formula, space group, case, lab value, functional, remark, theoretical band gap [eV]
Mg2V3O8, "C2/m, #12", +1.5% biaxial strain in the (001) plane, -, HSE06, -, 2.01
AuGa2PSe2, "I-4m2, #119", -, -, LDA, -, 0.00
hexagonal zirconium monoxide, -, at 5 GPa, -, PBEsol, -, 0.00
MgTa2S4, "Imm2, #44", at 8 GPa, -, rVV10, doubtful: the gap is so narrow that the bands may be crossed or inverted, 0.13
MgTaCo2, "Fm-3m, #225", -, -, MS1, -, 0.00
NaBaHgBi, F-43m, -, -, TASK, -, 1.49
BaTiRuO6, "P-31m, #162", at 1.5 GPa, -, PBEsol, -, 0.00
Ti2CrCN2, "Fmm2, #42", -, -, PBEsol, -, 0.00
Pb3CdTe4, R-3m, -, -, GW (G0W0 from r2SCAN), -, 0.66
CsSrBiBr6, "P-31c, #163", on the lattice of CsCaBiBr6, -, TM, -, 3.92
ClI, P21/c, -, -, optB88-vdW, -, 0.00
UAuSb2, P4/nmm, +1% biaxial strain in the (001) plane, -, HSE06, -, 0.00
Y2Ni4AlSi3, P-4m2, -, -, PBEsol+SOC, -, 0.00
HfZrPt2Pd4, "P4/mmm, #123", -1.6% biaxial strain in the (110) plane, -, r2SCAN, -, 0.00
CaAsP2, "P-1, #2", -, -, evGW0@PBEsol, -, 1.06
MnCuNi2Al4, "P4/mmm, #123", -, -, PBEsol, -, 0.00
In3Al2PSb4, "C2, #5", "+3% biaxial strain in the (001) plane, other dimensions held", -, PBEsol, doubtful: the gap is so narrow that the bands may be crossed or inverted, 0.04
SrMg2La, Fm-3m, -, -, HSE12, -, 0.00
elpasolite Cs2NaBiBr6, -, -, -, HSE06, -, 3.90
KO, Cmce, -0.75% uniaxial strain along [100], -, WC, -, 2.47
zinc telluride (ZnTe), "P6_422, #181", "-3.6% biaxial strain in the (11-20) plane, other dimensions held", unstrained ZnTe (F-43m): band gap = 2.26 eV, M05, -, 2.19
Sc3ZrPd2, "P4/mmm, #123", -, -, HSE06, -, 0.00
In3N2Sb, "P31m, #157", +2% uniaxial strain along [0001], -, vdW-DF2, -, 0.00
Ni3Sb, "Pm-3m, #221", -, -, HSE06, -, 0.00
Y2Ga2Sn2N, "I4/mmm, #139", -, -, TPSS, -, 0.00
TaTiSi4, "P2/c, #13", -0.75% biaxial strain in the (100) plane, -, PBEsol, -, 0.00
NaLi2LuP2, "P-3m1, #164", -, -, HSE06, -, 1.16
LaMn2Si2N, "Cmmm, #65", +1% uniaxial strain along [100], -, HSE06, -, 0.00
W2MoSe3STe2, P1, Cm order with 42% unlike pairs, -, HSE06+D3, -, 1.33
NbPt3S8, P-3m1, -, -, HSE06+D3(BJ), -, 0.00
Rb3NbSe3Te, "R3m, #160", -, -, HSE06, -, 2.62
Ta2NbMo3, "P4/mmm, #123", -, -, vdW-DF3-opt2, -, 0.00